The (01-12) surface of Zr5Al2C3 (R-3m) was studied in r²SCAN, where its work function equals 3.36 eV.
tetragonal Hf2ZrGeO8 (I-42m) was studied in PBE0, where its calculated lowest direct bandgap equals 6.88 eV, its calculated band gap including spin-orbit coupling equals 6.79 eV, its density equals 8.29 g/cm^3 and its energy relative to competing phases equals 14 meV atom⁻¹.
orthorhombic ZrFe6Ga6 (Immm) was studied in r²SCAN+DMFT at 600 K with a fixed double counting, where its DMFT luminous transmittance of a 10 nm thick metallic film equals 22 %, its Eg from paramagnetic DMFT optics equals 0.0 eV, its ratio of DMFT to DFT optical spectral weight up to 0.5 eV equals 69 %, its absorption coefficient at a wavelength of 5000 nm from dynamical mean-field theory equals 26.0 per μm, its DMFT reflectance at 5000 nm equals 82 % and its DMFT solar absorptance of a flat surface equals 42.8 %.
orthorhombic Mg3MoN4 (Pmn2_1) was studied in r²SCAN, where its bulk modulus B0 equals 128 GPa.
a monoclinic CdSiAsP(010) slab (Cc) was studied in r²SCAN, where its ionization potential equals 5.61 eV.
cubic ScBe13 (Fm-3c) was studied in r²SCAN, where its ω_max(Γ) without LO-TO splitting equals 741 cm-1, its wavenumber of the softest optical phonon equals 204 cm-1 and its root mean square phonon frequency ω_rms equals 524 cm-1.
Within Boltzmann equation in r²SCAN, Cs2Mg3SnP4 (Ibam) (temperature: 300) is found to have a directionally averaged lattice contribution to the thermal conductivity at 300 K (DFT, r2SCAN) of 2.03 W/m-K, a lowest principal lattice thermal conductivity at 300 K from the phonon Boltzmann equation with r2SCAN force constants of 0.84 W/m-K, an anisotropy factor κ_lat(max)/κ_lat(min) at T = 300 K from the BTE with the r2SCAN meta-GGA of 3.20, a mean phonon Γ/ω at 300 K (r2SCAN BTE) of 1.48 % and a fractional contribution of intermode tunnelling to κph at T = 300 K from the phonon Boltzmann equation in r2SCAN of 7.74 %.
Within r²SCAN, trigonal K3V3O8 (P-3m1) is found to have a maximum on-site magnetic moment of 1.41 Bohr magnetons and a spontaneous magnetization of 0.00 T.
fluorite-type FeSi2 was studied in r²SCAN, where its bulk modulus B0 equals 150 GPa. Experimentally, FeSi2 (Cmce) has a bulk modulus of 243.5 GPa.
Within HSEsol, of the electrons alone, at long wavelengths, Ca2PdH4 (Pnma) is found to have a Δn of 0.068 and a refraction index of 2.445.
triclinic K2Cu3Ge4SiO14 (P-1) (temperature: 300, grain: 20) was studied in r²SCAN+U (remark: without scattering by spins), where its r2SCAN+U Boltzmann-transport lattice thermal conductivity κl along the highest-κ direction at 300 K equals 2.91 W/m-K, its directionally averaged isotopically pure lattice thermal conductivity κ_lat at 300 K from the Boltzmann transport equation with r²SCAN+U equals 2.16 W/m-K, its BTE-calculated LTC along the a axis at 300 K using r2SCAN+U equals 1.73 W/m-K, its lattice thermal conductivity along the b axis at 300 K (BTE, r2SCAN+U) equals 2.03 W/m-K and its c-axis lattice thermal conductivity at 300 K from the Boltzmann transport equation with r2SCAN+U equals 2.02 W/m-K.
Within strained cells' stresses (r²SCAN), monoclinic BaSiP2 (C2/c) is found to have a longitudinal modulus used as AMSET input of 103 GPa.
The (2-1-12) surface of Zr6CN2 (P-31m) was studied in r²SCAN, where its work function equals 3.09 eV.
ZrOTe (P4/nmm) was studied in HSE06+D3, where its calculated band gap equals 1.17 eV.
triclinic Sr4ZrN4 (P-1) was studied in Boltzmann equation in r²SCAN+rVV10, where its fractional contribution of intermode tunnelling to κph at T = 300 K from the phonon Boltzmann equation in r2SCAN equals 12.96 %, its anisotropy factor κ_lat(max)/κ_lat(min) at T = 300 K from the BTE with the r2SCAN meta-GGA equals 1.25, its lowest principal lattice thermal conductivity at 300 K from the phonon Boltzmann equation with r2SCAN force constants equals 2.65 W/m-K, its mean phonon Γ/ω at 300 K (r2SCAN BTE) equals 2.93 % and its isotropic average of the lattice thermal conductivity tensor at 300 K (Boltzmann transport, r2SCAN meta-GGA) equals 2.92 W/m-K.
tetragonal FeGa2Se4 (P-42m) was studied in r²SCAN, where its density equals 5.00 g/cm^3, its energy relative to competing phases equals 3 meV atom⁻¹ and its E_coh per atom equals 3.54 eV atom⁻¹.
elpasolite K2NaScF6 (Fm-3m) was studied in r²SCAN, where its average volume per atom equals 15.0 Å³ per atom. In experiments on it, the volume is 15.20 Å³/atom (diffraction).
cubic Hg3CdTe4 (P-43m) was studied in r²SCAN+rVV10, where its E_f equals -0.25 eV atom⁻¹.
trigonal Sc2MoO6 (P321) was studied in G0W0 from r²SCAN, before the exciton, where its one-shot GW bandgap before subtracting the exciton binding energy equals 3.83 eV.
cubic K2ZrTeO6 (Fm-3m) was studied in DD-r²SCANH with spin-orbit coupling, where its minimum direct energy gap less the fundamental gap with the dielectric-dependent hybrid DD-r²SCANH equals 0.04 eV.
Within r²SCAN with the coupling to phonons, orthorhombic SrPdIn (Pnma) is found to have a linear specific heat coefficient γel (r2SCAN, incl. any SOC correction) of 4.27 mJ/(mol K²).
SrBi3O6 (R-3) was studied in r²SCAN+rVV10, where its average volume per atom equals 16.1 Å³ per atom.
Within HSE06+D3, hexagonal Ge3As2O9 (P6_3/m) is found to have an E_f of -1.51 eV atom⁻¹.
Within HSE06, orthorhombic Zn2VN3 (Cmc2_1) is found to have a calculated lowest direct bandgap of 2.53 eV. In the lab, Zn2VN3 (alloy, P63mc) shows a band gap of 2.15 eV (film, optical transmittance edge).